Simulation summary

| Crystal | Symmetry | Case | Functional | Remark | net magnetic moment μ [μB per atom] | measured |
|---|---|---|---|---|---|---|
| GdVO4 | P4/nbm, #125 | -3% uniaxial strain along [110], other dimensions held | HISS | - | 1.17 | - |
| BaTiMnAs2O | Pmmm, #47 | - | HISS | - | 0.80 | - |
| RbRuF6 | R-3m, #166 | - | RS-DDH | - | 0.38 | - |
| B20 MnSi | P213, #198 | +2.25% biaxial strain in the (001) plane | r²SCAN | - | 1.03 | unstrained MnSi (cubic B20, P213): saturation moment per atom 0.2 μB (single crystal, SQUID magnetometry) |
| FeSe | P63/mmc, #194 | - | optB86b-vdW | - | 1.05 | - |
| Nb6Mo4CoRu | I4/mmm | - | DFT-LDA | - | 0.00 | - |
| V4SnTe8 | F-43m, #216 | - | HSE | - | 0.61 | - |
| LiPd2Ni9 | P-3m1, #164 | on the lattice of LiPd2Cu9 | r²SCAN+rVV10 | - | 0.60 | - |
| AgMn2InTe4 | I-42m | -0.75% biaxial strain in the (001) plane | DFT-LDA | - | 0.00 | - |
| Cr5Pb | Cmmm, #65 | - | GGA-PBEsol | doubtful | 0.35 | - |
| HgMn3Se3Te | P3m1 | - | r²SCAN | not the ground state | 1.88 | - |
| K2NiF4-type Rb2MnF4 | - | - | r²SCAN | - | 0.00 | - |
| HfV2C | Cmmm | on the lattice of HfTi2C | GGA-PBEsol | - | 0.03 | - |
| Co3Ni | Pm-3m, #221 | at 6 GPa | r²SCAN+SOC | - | 1.54 | - |
| CoCu2 | C2/m, #12 | - | PBEsol+SOC | - | 0.53 | - |
| Nd2BiO2 | I4/mmm, #139 | - | HSE | - | 1.26 | - |